Calculations on MgAuAl (Pnma) with DFT (r2SCAN) yield a modulus of rigidity of 29.7 GPa and a modulus of elasticity of 81 GPa. With DFT (r2SCAN), we obtain for molybdenum mononitride (#194) a modulus of rigidity of 225.3 GPa and a modulus of elasticity of 563 GPa. Measurements on MoN (P63mc) find a shear modulus of 190 GPa (ultrasonic sound velocities). Calculations on C1 N1 Zr2 (#166) with DFT (r2SCAN) yield a modulus of rigidity of 180 GPa and a modulus of elasticity of 436 GPa. Calculations on YNiCu$_4$ intermetallic (#187) with DFT (r2SCAN) yield a modulus of rigidity of 54.8 GPa and a modulus of elasticity of 144 GPa. With DFT (r2SCAN), we obtain for Rh$_2$CdPb$_2$ intermetallic (#127) a modulus of rigidity of 34 GPa and a modulus of elasticity of 93 GPa. Calculations on Gd$_6$FeBi$_2$ intermetallic (#189) with DFT (r2SCAN) yield a modulus of rigidity of 29 GPa and a modulus of elasticity of 74 GPa. Calculations on GdYGa$_2$Al$_2$ intermetallic (#187) with DFT (r2SCAN) yield a modulus of rigidity of 56 GPa and a modulus of elasticity of 133 GPa. With DFT (PBE), we obtain for monoclinic zirconium dioxide (#14) a modulus of rigidity of 85 GPa and a modulus of elasticity of 223 GPa. Measurements on it find a shear modulus of 97 GPa (monoclinic, polycrystal, extrapolated to zero porosity) and a Young's modulus of 244 GPa (powder, compiled measurements extrapolated to zero porosity). With DFT (PBE), we obtain for alpha-WB (I41/amd) a modulus of rigidity of 202.2 GPa and a modulus of elasticity of 507 GPa. Experiment gives WB (β, orthorhombic Bf CrB-type, Cmcm) a Young's modulus of 608 GPa. With DFT (r2SCAN), we obtain for V5C3H2 (C2/m) a modulus of rigidity of 145 GPa and a modulus of elasticity of 365 GPa. With DFT (r2SCAN), we obtain for rubidium tin tantalum oxide (RbSn$_2$Ta$_3$O$_{10}$) (#38) a modulus of rigidity of 21.1 GPa and a modulus of elasticity of 59 GPa. With DFT (r2SCAN), we obtain for calcium nickel rhodium phosphide (CaNiRhP$_2$) (#139) a modulus of rigidity of 73 GPa and a modulus of elasticity of 188 GPa. Calculations on gadolinium manganese chloride (Gd$_2$Mn$_2$Cl) (#194) with r2SCAN+rVV10 yield a modulus of rigidity of 29.7 GPa and a modulus of elasticity of 74 GPa. Calculations on Ta$_2$CoRu intermetallic (#225) with DFT (r2SCAN) yield a modulus of rigidity of 70 GPa and a modulus of elasticity of 192 GPa. With r2SCAN+rVV10, we obtain for zinc blende cobalt monoxide a modulus of rigidity of 35 GPa and a modulus of elasticity of 98 GPa. As measured, CoO (Fm-3m) has a Young's modulus of 170 GPa (before the drop near the Néel temperature). As measured, CoO (rock salt, Fm-3m) has a shear modulus of 72.18 GPa (single crystal, 303 K, Hill average from single-crystal constants, ultrasonic pulse). With DFT (r2SCAN), we obtain for MnFeRh2 (Fm-3m) a modulus of rigidity of 103 GPa and a modulus of elasticity of 263 GPa.